Calculated properties

Crystal & Symmetry & System & expt. & Method & Remark & Maximum zone-center phonon frequency (no LO-TO splitting) [cm-1] \\
\hline
hcp rhenium & P6$_3$/mmc, #194 & - & - & PET-OMAD-S (machine-learned potential) & without LO-TO splitting & 147 \\
Ga$_2$AlNAs$_2$ & I$\bar{4}$m2, #119 & +2% biaxial strain in the (001) plane & - & GGA-PBEsol & without LO-TO splitting & 436 \\
MgO & Fm-3m & - & highest zone-centre phonon 396 cm⁻¹ (rocksalt, single crystal, 300 K, infrared spectroscopic ellipsometry) & PET-OMAD-S (machine-learned potential) & without LO-TO splitting & 399 \\
CdAgSb & F-43m & - & - & GGA-PBEsol & without LO-TO splitting & 134 \\
gamma titanium monoaluminide & - & at 15 GPa & - & EAM (force field) & without LO-TO splitting & 364 \\
15R-carborundum & - & - & highest zone-centre phonon 965 cm⁻¹ (15R, Raman) & GGA-PBEsol & without LO-TO splitting & 921 \\
α-Ti & P63/mmc & +1.6% biaxial strain in the (0001) plane & - & GFN1-xTB (tight binding) & without LO-TO splitting & 301 \\
TaMo$_2$ & I4/mmm, #139 & - & - & GGA-PBEsol & without LO-TO splitting & 275 \\
rutile iridium(IV) oxide & - & - & highest zone-centre phonon 752 cm⁻¹ (rutile, A1g, highest of Raman-active modes only, Raman scattering) & MACE-MPA-0 (machine-learned potential) & without LO-TO splitting & 661 \\
CuZnP & F$\bar{4}$3m, #216 & - & - & PET-OMat-S (machine-learned potential) & without LO-TO splitting & 214 \\
PbTiSe3 & P4mm & - & - & GGA-PBEsol & without LO-TO splitting & 357 \\
HfTi$_2$C$_3$ & P$\bar{3}$m1, #164 & - & - & GGA-PBEsol & without LO-TO splitting & 692 \\
RuCuTi$_2$ & P4/mmm, #123 & - & - & MACE-MPA-0 (machine-learned potential) & without LO-TO splitting & 272 \\
Cd2ZnSeTe2 & I-4m2 & - & - & Stillinger-Weber (force field) & without LO-TO splitting & 266 \\
Na2Zn & I4/mcm & - & - & GGA-PBEsol & without LO-TO splitting & 231 \\
NiAs-type PtSn & P6$_3$/mmc, #194 & - & - & DFT-LDA & without LO-TO splitting & 197 \\
rutile SnO2 & P42/mnm & -0.75% biaxial strain in the (001) plane & unstrained SnO2 (P42/mnm): highest zone-centre phonon 781 cm⁻¹ (Raman) & GGA-PBEsol & without LO-TO splitting & 746 \\
TaW$_2$N$_3$ & P$\bar{6}$2m, #189 & - & - & MACE-MPA-0 (machine-learned potential) & without LO-TO splitting & 531 \\
Li2PtGa & F-43m & - & - & PET-OMAD-S (machine-learned potential) & without LO-TO splitting & 427 \\
PtIn$_2$ & Fm$\bar{3}$m, #225 & - & - & PET-OMAD-S (machine-learned potential) & without LO-TO splitting & 137 \\
fluorite-type lanthanum dihydride & Fm$\bar{3}$m, #225 & - & - & GGA-PBEsol & without LO-TO splitting & 962 \\
tripotassium antimonide & P6$_3$/mmc, #194 & - & - & GGA-PBEsol & without LO-TO splitting & 133 \\
TiWRuC & P$\bar{6}$m2, #187 & - & - & GGA-PBEsol & without LO-TO splitting & 684 \\
thallium bismuth diselenide & R$\bar{3}$m, #166 & - & - & PET-OMAD-S (machine-learned potential) & without LO-TO splitting & 144 \\
NbAlC & P4/nmm, #129 & - & - & GGA-PBEsol & without LO-TO splitting & 606 \\
LaRu$_2$Si$_2$ & I4/mmm, #139 & - & - & GGA-PBEsol & without LO-TO splitting & 399 \\
hexagonal close-packed osmium & - & - & - & GGA-PBEsol & without LO-TO splitting & 221 \\
antifluorite dimagnesium stannide & Fm$\bar{3}$m, #225 & +2% biaxial strain in the (001) plane & unstrained Mg2Sn (antifluorite, Fm-3m): highest zone-centre phonon 221 cm⁻¹ (ceramic, 300 K, Raman spectroscopy) & r²SCAN & without LO-TO splitting & 229 \\
NiAs-type titanium monoarsenide & - & - & - & PET-OMAD-S (machine-learned potential) & without LO-TO splitting & 280 \\
titanium(II) oxide & P6$_3$/mmc, #194 & - & - & PET-OMAD-S (machine-learned potential) & without LO-TO splitting & 484 \\
Ag2AuGe & F-43m & - & - & GGA-PBEsol & without LO-TO splitting & 140 \\
LaPS$_4$ & I$\bar{4}$, #82 & - & - & GGA-PBEsol & without LO-TO splitting & 544 \\